Calculated properties

With DD-r2SCANH, we obtain for C9H5F3MoO3 (P1) (at 8 GPa) a theoretical min. direct gap of 5.504 eV.

With N12, we obtain for FePt2Ag (P4/mmm) a volume per atom of 14.7 A^3/atom.

Calculations on CrRh2Pb (I4/mmm) (on the lattice of CrRh2Sn) with DFT (PBEsol) yield a mean nearest-neighbour distance of 2.710 Å and a Pb-site bond length averaged over the 12 nearest neighbours of 2.757 Å.

Calculations on C18H4Br4N4S4 (P-1) with PET-OMat-S+D3(BJ) (machine-learned potential) yield a volume per atom of 14.2 A^3/atom.

Calculations on NpC6 (P4/mmm) with DFT (PBEsol) (remark: not the ground state) yield a D(E) averaged from about 0.4 eV below to about 0.4 eV above EF of 0.897 states/eV per atom and a highest spin magnetic moment among all atomic sites of 3.427 Bohr magnetons.

Calculations on RuS2 (P42/mnm) with CHGNet 0.3.0 (machine-learned potential) yield a volume per atom of 17.4 A^3/atom. Experiment gives RuS2 (Pa-3) a volume of 14.72 Å³/atom (diffraction).

With DFT (r2SCAN), we obtain for Co3IrGe4 (C2/m) a D(E) averaged from about 0.2 eV below to about 0.2 eV above EF of 0.500 states/eV per atom.

Calculations on Pb4SnS3Se2 (I4/mmm) (+2.4% biaxial strain parallel to (110)) with DFT (r2SCAN) yield a lattice parameter a of 4.310 Å, a unit cell dimension c of 30.86 Å, a mass density of 6.965 g/cm^3, a mean nearest-neighbour distance of 2.972 Å, a shortest center-to-vertex distance in the Sn coordination polyhedron of 3.004 Å and a d_max from Sn to its first coordination shell of 3.091 Å.